Task: estimate the r2SCAN result for a neutral oxygen monovacancy (site 2 of 3) in BaGaP2O8 in C2/m (36-atom cell).
Answer: mean outward shift of the defect site's first shell of neighbours 0.941 Å and largest shift of a host atom 1.109 Å

Q: What does PET-OMat-S (machine-learned potential) give for the neutral hydrogen interstitial in CeMnSi in P4/nmm (24-atom cell, from the pure elements)?
A: The defect formation energy is -0.46 eV.

Task: estimate the HSE06 result for a nickel dopant on an aluminum site (6-fold site) in CaAl2SiO6 in Cc (1 in 8).
Answer: substitution energy 5.74 eV

Task: estimate the mBEEF result for a (10-10)-oriented LaAgAl4Ge2 surface in R-3m (6.1 Å film).
Answer: work function 4.06 eV

Q: What does SevenNet-0+D3(BJ) (machine-learned potential) give for Mo substituting for P (site 2 of 2) in CaP2N4 in Cc (1 in 8)?
A: The substitution energy is 1.85 eV.

Experimentally, NbTe2 (P-3m1) has a = 3.66 Å (nanostructure).
Task: estimate the r2SCAN+D3(BJ) result for 1T-NbTe2.
Answer: lattice constant a 3.688 Å and lattice constant c 6.860 Å

Task: estimate the r2SCAN+rVV10 result for a germanium dopant on an arsenic site in NaMgAsO4 in I-4 (1 in 5).
Answer: substitution energy 1.88 eV

Task: estimate the LDA result for BaAgGaGe2 in I-4m2.
Answer: lowest optical phonon at the zone centre (negative if imaginary) -30.22 cm⁻¹